Calculated properties

MoTi [#65] by EAM (force field) (remark: doubtful: it relaxed to a cell whose proportions differ from the given one's by over 8%; without LO-TO splitting) -> highest optical phonon frequency at Γ 294 cm^-1
HfZrPb2O6 [#25] by r²SCAN (remark: doubtful: it includes the strain energy of another functional's geometry) -> formation energy -2.83 eV per atom
AlAgO2 [#194] by WC -> V/N 11.1 Å3/atom [measured: volume = 11.09 Å³/atom (diffraction)]
HgCd5Te6 [#156] by HSE06@PBE -> calculated band gap E_g 1.18 eV
Cu6TaTi [#25] by PET-MAD-S 1.6 (machine-learned potential) -> bulk elastic modulus 156 GPa
MgGeO3 [#99] by vdW-DF (remark: doubtful) -> harmonic mean of the directional hole effective masses 1.206 m0
ordered W0.5Mo1.5N [#8], -1.5% biaxial strain in the (001) plane by GGA-PBE -> V/N 12.0 Å3/atom
Ni3PdSi4 [#146] by DFT-LDA -> mean density of states in a window of roughly ±0.2 eV centred on E_F 0.358 states/eV per atom